First-principles data

[HSE06 hybrid DFT] RaAsH (R3m): computed minimum direct band gap = 1.90 eV, computed band-gap energy (incl. SOC) = 1.35 eV, computed lowest direct energy gap with spin–orbit effects = 1.69 eV
[HSE06 hybrid DFT] Cs₃SbO₄ (Pnma): computed minimum direct band gap = 4.65 eV, computed band-gap energy (incl. SOC) = 4.64 eV, computed lowest direct energy gap with spin–orbit effects = 4.64 eV
[HSE06 hybrid DFT] potassium magnesium rhodium chloride KMgRhCl₆ (P312): computed minimum direct band gap = 3.63 eV, computed band-gap energy (incl. SOC) = 3.54 eV
[HSE06 hybrid DFT] dysprosium erbium indium telluride DyEr₂In₃Te₆ (C2/m) (remark: 4f levels left out): computed minimum direct band gap = 0.84 eV
[HSE06 hybrid DFT] strontium iron rhodium oxide Sr₃Fe₂RhO₉ (P3̄m1): computed minimum direct band gap = 0.76 eV
[HSE06 hybrid DFT] Rb₂NaHfOF₅ (I4mm): computed minimum direct band gap = 6.62 eV, computed band-gap energy (incl. SOC) = 6.59 eV, computed lowest direct energy gap with spin–orbit effects = 6.59 eV
[HSE06 hybrid DFT] technetium aluminum germanide TcAlGe (I4mm): computed minimum direct band gap = 1.64 eV, computed band-gap energy (incl. SOC) = 0.96 eV
[HSE06 hybrid DFT] Zn2In2O5 (R3m): computed minimum direct band gap = 2.46 eV, computed band-gap energy (incl. SOC) = 2.44 eV [expt.: Zn2In2O5 (phase not stated): band gap = 2.9 eV (3.6e+20 carriers per cm³)]
[HSE06 hybrid DFT] C₂₀H₂₂N₄O₆ (P1̄): computed minimum direct band gap = 3.36 eV, computed band-gap energy (incl. SOC) = 3.29 eV
[HSE06 hybrid DFT] strontium gold fluoride SrAuF₆ (C2/m): computed minimum direct band gap = 2.31 eV, computed band-gap energy (incl. SOC) = 2.20 eV
[HSE06 hybrid DFT] C₁₄H₁₁BrO₂S (P2₁): computed minimum direct band gap = 2.85 eV, computed band-gap energy (incl. SOC) = 2.85 eV
[HSE06 hybrid DFT] platinum scandium bromide PtSc₇Br₁₂ (R3̄): computed minimum direct band gap = 1.29 eV, computed band-gap energy (incl. SOC) = 1.19 eV
[HSE06 hybrid DFT] C₈H₂Ag₅N₅O₉ (P1̄): computed minimum direct band gap = 2.91 eV, computed band-gap energy (incl. SOC) = 2.76 eV
[HSE06 hybrid DFT] lanthanum molybdenum nitride LaMoN₃ (R3c): computed minimum direct band gap = 2.35 eV, computed band-gap energy (incl. SOC) = 1.92 eV
[HSE06 hybrid DFT] strontium aluminum vanadium oxide SrAlVO₅ (C2/c): computed minimum direct band gap = 3.90 eV, computed band-gap energy (incl. SOC) = 3.87 eV
[HSE06 hybrid DFT] NaAcOSe (P4/nmm): computed minimum direct band gap = 3.45 eV, computed band-gap energy (incl. SOC) = 3.27 eV, computed lowest direct energy gap with spin–orbit effects = 3.27 eV
[r2SCAN meta-GGA] Cs2KIrF6 (Fm-3m): computed minimum direct band gap = 3.07 eV, computed band-gap energy (incl. SOC) = 2.75 eV
[r2SCAN+rVV10] C₂₇H₂₄FeN₂ (P1): computed minimum direct band gap = 2.31 eV
[HSE06 hybrid DFT] bismuth gold sulfide BiAuS₂ (Cm): computed minimum direct band gap = 1.72 eV, computed band-gap energy (incl. SOC) = 1.07 eV, computed lowest direct energy gap with spin–orbit effects = 1.20 eV
[HSE06 hybrid DFT] GaGeI₃ (Cmcm): computed minimum direct band gap = 2.35 eV, computed band-gap energy (incl. SOC) = 2.05 eV, computed lowest direct energy gap with spin–orbit effects = 2.13 eV
[HSE06 hybrid DFT] lanthanum molybdenum oxide LaMoO₄ (P4/nbm): computed minimum direct band gap = 1.55 eV
[HSE06 hybrid DFT] SrCaMgSbAs (Cmc2₁): computed minimum direct band gap = 1.64 eV, computed band-gap energy (incl. SOC) = 1.43 eV, computed lowest direct energy gap with spin–orbit effects = 1.53 eV
[r2SCAN meta-GGA] aluminum selenide Al₂Se₃ (Pnma): computed minimum direct band gap = 2.86 eV [expt.: Al2Se3 (defect wurtzite, P63mc): band gap = 3.1 eV (300 K)]
[HSE06 hybrid DFT] PrNdO₂(CN₂) (P3m1) (remark: 4f levels left out): computed minimum direct band gap = 4.95 eV
[r2SCAN meta-GGA] GdHPo (P6̄m2): computed minimum direct band gap = 1.97 eV, computed band-gap energy (incl. SOC) = 1.24 eV
[HSE06 hybrid DFT] potassium iridium chloride K₃IrCl₇ (Cm): computed minimum direct band gap = 1.38 eV
[r2SCAN+rVV10] C₂₄H₂₆Cl₂CoN₄O₁₆ (P1̄): computed minimum direct band gap = 1.53 eV
[HSE06 hybrid DFT] barium zinc zirconium telluride Ba₂ZnZrTe₅ (Cmc2₁): computed minimum direct band gap = 0.73 eV, computed band-gap energy (incl. SOC) = 0.42 eV, computed lowest direct energy gap with spin–orbit effects = 0.46 eV
[GW (G0W0@r2SCAN)] α-GaTe: computed minimum direct band gap = 1.95 eV, quasiparticle renormalization factor Z at the VBM = 0.78, Z(CBM) = 0.79, computed band-gap energy (incl. SOC) = 1.88 eV, computed lowest direct energy gap with spin–orbit effects = 1.90 eV [expt.: band gap = 1.66 eV (298 K), band gap = 1.69 eV]
[HSE06 hybrid DFT] half-Heusler ZrCoSb: computed minimum direct band gap = 2.52 eV, computed band-gap energy (incl. SOC) = 1.55 eV, computed lowest direct energy gap with spin–orbit effects = 2.41 eV
[HSE06 hybrid DFT] CsPrSiTe₄ (P2₁/m) (remark: 4f levels left out): computed minimum direct band gap = 1.78 eV, computed band-gap energy (incl. SOC) = 1.46 eV, computed lowest direct energy gap with spin–orbit effects = 1.63 eV
[HSE06 hybrid DFT] potassium lanthanum yttrium selenide K₃LaY₂Se₆ (C2/m): computed minimum direct band gap = 3.26 eV, computed band-gap energy (incl. SOC) = 2.70 eV, computed lowest direct energy gap with spin–orbit effects = 3.21 eV